{"formula": "PbO", "case": "two-dimensional crystal", "xc": "TPSS", "calculated E_gap [eV]": 2.68}
{"formula": "TlPbI3", "sg": "Pm-3m", "case": "at 4 GPa", "xc": "GW (G0W0@PBE)", "calculated direct gap E_g,dir [eV]": 1.365, "experiment": "TlPbI3 (Cmcm) at ambient pressure: band gap = 2.25 eV (single crystal)"}
{"formula": "SrMgGe", "sg": "F-43m", "xc": "SevenNet-l3i5 (machine-learned potential)", "lowest q = 0 optical phonon frequency ν_opt (minus sign if imaginary) [cm-1]": 155.9}
{"formula": "B20 RuSi", "case": "biaxially strained by +3.6% in the (001) plane", "xc": "SevenNet-0 (machine-learned potential)", "E_strain [meV/atom]": 15.66, "mean biaxial stress (tension positive) [GPa]": 5.240}
{"formula": "K2Sb2Co2O7", "sg": "C2/m", "xc": "r²SCAN", "net spin moment [μB per atom]": 0.00}
{"formula": "Hf2ZrTi2N5", "sg": "Imm2", "xc": "LDA", "V/N [Å3/atom]": 10.5}
{"formula": "TiSe2", "case": "two-dimensional crystal", "xc": "RPBE", "remark": "without LO-TO splitting", "highest optical phonon frequency at Γ [cm-1]": 290}
{"formula": "MnS", "sg": "Cmc21", "xc": "LDA", "highest spin moment of any atom [μ_B]": 3.591, "experiment": "MnS (α, Fm-3m): ordered moment = 5 μB (for Mn, 4.2 K)"}
{"formula": "Lu2Pd2Pb", "sg": "P4/mbm", "xc": "r²SCAN", "D(E) averaged from about 0.2 eV below to about 0.2 eV above E_F [states/eV per atom]": 0.484}
{"formula": "ε-GaTe", "xc": "PBE+D4", "V/N [Å3/atom]": 29.7, "experiment": "GaTe (C2/m): volume = 29.94 Å³/atom (diffraction)"}
{"formula": "TiCoPtAl", "sg": "Pmmm", "xc": "MACE-MPA-0 (machine-learned potential)", "G_Hill [GPa]": 62.95, "modulus of elasticity (Hill average) [GPa]": 169.7, "ν (Hill average)": 0.348, "polycrystalline longitudinal sound velocity [km/s]": 5.234, "shear sound speed (polycrystalline) [km/s]": 2.527, "θ_D^el [K]": 352.1}
{"formula": "WCrCN", "sg": "I-4m2", "xc": "LAK", "net spin moment [μB per atom]": 0.60}
{"formula": "Li2ZrSeO6", "sg": "R3", "xc": "r²SCAN", "ρ_calc [g/cm^3]": 4.695, "mean NN distance [Å]": 1.861, "a-axis lattice constant [Å]": 5.050, "unit cell dimension c [Å]": 13.46, "mean Se-site bond distance (CN = 6) [Å]": 1.800}
{"formula": "TaWNi6", "sg": "P-6m2", "case": "biaxially strained by -0.8% in the (0001) plane", "xc": "r²SCAN", "D(E) averaged from about 0.2 eV below to about 0.2 eV above E_F [states/eV per atom]": 0.527, "E_strain [meV/atom]": 2.501, "mean biaxial stress (tension positive) [GPa]": -4.277}
{"formula": "ScAsO4", "sg": "I-4", "xc": "SevenNet-l3i5 (machine-learned potential)", "lowest q = 0 optical phonon frequency ν_opt (minus sign if imaginary) [cm-1]": 53.58}
{"formula": "NaPbSi", "sg": "P63/mmc", "xc": "PET-MAD-S 1.6 (machine-learned potential)", "lowest q = 0 optical phonon frequency ν_opt (minus sign if imaginary) [cm-1]": -124.5}
{"formula": "bcc Na", "xc": "r²SCAN+D3(BJ)", "D(E) averaged from about 0.2 eV below to about 0.2 eV above E_F [states/eV per atom]": 0.441, "mean carrier speed at the Fermi energy [10⁵ m/s]": 11.19, "intraband plasma frequency ω_p (isotropic average) [eV]": 6.135, "directionally averaged resistivity–mean free path product [10⁻¹⁶ Ω m²]": 14.19, "experiment": "plasma energy = 5.71 eV (bcc, optical)"}
{"formula": "KZnLaH6", "sg": "P3m1", "xc": "MACE-MPA-0 (machine-learned potential)", "V/N [Å3/atom]": 11.2}
{"formula": "h-BN-type MgO", "xc": "GGA-PBE", "calculated direct gap E_g,dir [eV]": 3.443, "experiment": "MgO (Fm-3m): band gap = 7.7 eV (approximate)"}
{"formula": "Li2La", "sg": "Fd-3m", "xc": "SevenNet-l3i5 (machine-learned potential)", "bulk modulus B [GPa]": 24}
{"formula": "Mg6AuAg", "sg": "P4/mmm", "xc": "GGA-PBEsol", "formation energy [eV per atom]": -0.22}
{"formula": "MnTe", "sg": "P63/mmc", "case": "at 4 GPa", "xc": "LDA", "a-axis lattice constant [Å]": 3.909, "unit cell dimension c [Å]": 5.032, "ρ_calc [g/cm^3]": 9.104, "mean NN distance [Å]": 2.550, "shortest Mn–X distance (X in the first shell) [Å]": 2.516, "first-shell Mn bond distance (max.) [Å]": 2.584, "experiment": "MnTe (hexagonal, P63/mmc) at ambient pressure: density = 6 g/cm³ (298 K)"}
{"formula": "Zr4V4W3Re", "sg": "C2/m", "case": "+1% strain applied along the [100] axis", "xc": "AM05", "V/N [Å3/atom]": 17.0}
{"formula": "In4Sb3P", "sg": "P-43m", "xc": "AM05", "V/N [Å3/atom]": 32.9}